| Compound | Space group | Theory | Remark | Result | measured |
|---|---|---|---|---|---|
| tetragonal silver aluminium diselenide | P-4m2, no. 115 | AM05 | - | theoretical band gap 0.78 eV | AgAlSe2 (I-42d): band gap = 2.55 eV |
| Zn5SeTe4 | Imm2 | hybrid DFT (HSE06) | - | theoretical minimum vertical band gap 2.054 eV | - |
| tetragonal KMnTe2 | I-4m2, no. 119 | DFT (r2SCAN) | doubtful: it relaxed to a cell whose proportions differ from the given one's by over 8% | mean density of states in a window of roughly ±0.2 eV centred on EF 0.382 states/eV per atom; Fermi velocity averaged over the Fermi surface 4.057 10⁵ m/s; spin polarization around the Fermi energy 98.44 %; maximum local spin moment 4.274 μB | - |
| rhombohedral KO2Tl | R-3m, no. 166 | SCAN | - | theoretical minimum vertical band gap 1.334 eV | - |